Computed values

In the lab, GaN (P63mc) shows a volume of 11.52 Å³/atom (diffraction). Calculations on rock-salt GaN (Fm-3m) with PET-OMat-S (machine-learned potential) yield a mean atomic volume of 9.8 A^3/atom.
Calculations on NaBe4As3 (R-3m) with r2SCANh yield a mean atomic volume of 15.9 A^3/atom.
Calculations on Al$_2$GaBN$_4$ (No. 82) (-2% biaxial strain in the (001) plane) with PBEsol on HSE06 bands + SOC yield an isotropic average of the electron mobility at T = 300 K of 497.1 cm²/Vs, a mean mobility of electrons parallel to the strained plane at T = 300 K of 562.2 cm²/Vs, a μ$_e$ at 300 K (⊥ strained plane) of 367.1 cm²/Vs, a p-type carrier mobility at 300 K (orientational average) of 79.01 cm²/Vs, an average μ$_h$ in the strain plane at 300 K of 80.55 cm²/Vs and a μ$_h$ (300 K, perpendicular to the strained plane) of 75.95 cm²/Vs.
With PET-OMat-S (machine-learned potential), we obtain for In$_2$Sc$_3$YN$_6$ (No. 156) an E$_f$ of -1.17 eV atom⁻¹.